DFT results

At the PBEsol level, FeGaO₃ (space group R32, rhombohedral) (under biaxial strain of +2.4% in the (112̄0) plane) (remark: not the ground state) shows a net magnetic moment μ of 1.00 μ_B/atom. When unstrained FeGaO3 (orthorhombic Pc2_1n, Pna21) is measured, the saturation moment per atom is 0.09 μB (ceramic, 5 K, vibrating sample magnetometry).
According to PBE0, Ge₃Si₂Sn (space group I4̄m2, tetragonal) (under biaxial strain of +3% in the (001) plane, other dimensions fixed) has a calculated band gap of 0.90 eV.